According to r²SCAN+rVV10, AgCl6GdRb2 in Fm-3m has a volume of 29.8 Å³/atom.
At the DFT-r2SCAN level, F4MnNa2 in P4122 shows a volume of 14.1 Å³/atom.
At the r²SCAN+rVV10 level, C2HgN2Ni in C2 shows a formation energy per atom of 0.44 eV atom⁻¹.
According to r²SCAN+U, CoO5PPb in C2/c has a volume of 12.2 Å³/atom.
At the DFT-PBE level, LiNbRh2 in Fm-3m shows a crystal density of 8.80 g/cc, an energy above the lowest-energy combination of other phases of -85 meV per atom, a cohesion energy of 5.47 eV atom⁻¹ and a D(E_F) of 0.32 per eV per atom.
According to DFT-r2SCAN, H8NbSc3 in Pm-3m has a magnetic moment of 0.00 μ_B/atom.
At the DFT-r2SCAN level, MgN2Sc6Zn in Fm-3m shows a G-modulus of 78.7 GPa and a Young's modulus of 189 GPa.
According to DFT-r2SCAN, Cs2HgTe in Fm-3m has a formation energy per atom of -0.93 eV atom⁻¹.
At the r²SCAN+rVV10 level, F6PaRb in Cmme shows a crystal density of 5.12 g/cc and a cohesion energy of 5.54 eV atom⁻¹.
At the r²SCAN+U level, F6Fe in R-3 shows a volume of 13.2 Å³/atom.
According to DFT-HSE06, Cu2Na3Se4Y in P21/m has a magnetic moment of 0.00 μ_B/atom.
At the DFT-r2SCAN level, La2O7Ti2 pyrochlore shows a magnetic moment of 0.00 μ_B/atom.
According to DFT-r2SCAN, orthorhombic YFeO3 in Pnma has a magnetic moment of 0.00 μ_B/atom.
At the r²SCAN+U+rVV10 level, Cs3F9Mn2 in C2 (remark: the magnetic order is undecided) shows a site magnetic moment (max.) of 3.21 Bohr magnetons, a magnetization of 0.37 T and an energetic preference for ferromagnetism over the lowest-lying alternative ordering of 0.0 meV per magnetic atom.
At the HSEsol level, LuGeCl7 in P-3 shows a formation energy per atom of -1.67 eV atom⁻¹.
At the r²SCAN+rVV10 level, Ta2Te in P4/nmm shows an exfoliation energy of 32.3 meV/Å^2.
According to DFT-PBEsol, GaLuO5Sr2 in Ima2 has a volume of 14.8 Å³/atom.
According to an independent-particle absorption spectrum (r²SCAN, shifted to HSE06's gap), Cl6Eu2Sr in P-3m1 (gap: HSE06, wavelength: 589, thickness: 500) has a V_d of 36.2.
According to DFT-r2SCAN, Mn6Pd3Pt7 in Pm-3m has a formation energy per atom of -0.54 eV atom⁻¹.
According to DFT-r2SCAN, AlLiO8Si3 in P1 has a formation energy per atom of -3.00 eV atom⁻¹.
At the DFT-PBE level, elpasolite Cs2F6KTb shows a crystal density of 4.29 g/cc and an energy above the lowest-energy combination of other phases of -33 meV per atom.
At the DFT-HSE06 level, Y3CuGeSe7 in P63 shows a magnetic moment of 0.00 μ_B/atom.
According to DFT-PBE, GeNa2O6Te in R3 has a magnetic moment of 0.00 μ_B/atom.
According to DFT-r2SCAN, Co2HIrTa in P4/mmm has a magnetic moment of 0.19 μ_B/atom.
At the DFT-PBEsol level, LiRhSe2 in R3m shows a volume of 19.4 Å³/atom.
At the DFT-r2SCAN level, CaLu2O4 in Pnma shows a formation energy per atom of -3.65 eV atom⁻¹.
At the r²SCAN+rVV10 level, La2PdSe4 in Pna21 shows a volume of 25.1 Å³/atom.
At the r²SCAN+rVV10 level, LaSe2Tl in R-3m shows a B_0 of 41 GPa.
According to DFT-r2SCAN, KFeO(SO4) in Cc has a site magnetic moment (max.) of 3.52 Bohr magnetons, a magnetization of 0.00 T and an energetic preference for ferromagnetism over the lowest-lying alternative ordering of -311.5 meV per magnetic atom.
At the PBEsol+DMFT at 600 K with a fixed double counting, paramagnetic level, BaV3S6 in P-31m (double counting: fixed, kelvin: 600) shows a DMFT bandgap E_g in the PM phase of 0.0 eV, a ratio of the DMFT effective mass to the band mass of 2.5, a coefficient of the T-linear electronic heat capacity per formula unit in DMFT of 44.0 mJ/(mol K²), a largest long-lived local moment of the paramagnet along a single axis from dynamical mean-field theory of 1.4 Bohr magnetons and a largest instantaneous local magnetic moment along one axis from DMFT of 2.15 Bohr magnetons.
According to r²SCAN+rVV10, Sc2Se3 in Fddd has a magnetic moment of 0.00 μ_B/atom.
Experiment gives IO3Rb (R3m) a band gap of 4.0 eV (powder). At the DFT-HSE06 level, IO3Rb in R3m shows a calculated minimum direct band gap of 3.97 eV.